CoGa$_{3}$ in P4/mmm
functional: PET-OMat-S (machine-learned potential)
lowest optical phonon at the zone centre (negative if imaginary): -57.06 cm⁻¹

half-Heusler yttrium platinum antimonide
functional: GW (G0W0 from PBE)
computed smallest direct gap: 0.737 eV
expt.: band gap = 0.16 eV (high-temperature resistivity)

2H-copper indium oxide
functional: HSE06
computed smallest direct gap: 2.642 eV

tetragonal PbTiO3 in P4mm, at 5 GPa
functional: PET-OMAD-S (machine-learned potential)
elastic constant C44: 62.33 GPa
Poisson's ratio (Hill average): 0.295
longitudinal speed of sound in a polycrystal: 5.255 km/s
transverse speed of sound in a polycrystal: 2.836 km/s
elastic Debye temperature: 412.6 K
expt.: PbTiO3 (tetragonal perovskite, P4mm) at ambient pressure: Poisson's ratio = 0.2; PbTiO3 (tetragonal, P4mm) at ambient pressure: C44 = 69 GPa; PbTiO3 (P4mm) at ambient pressure: Debye temperature = 337 K (polycrystal, calorimetric, specific heat)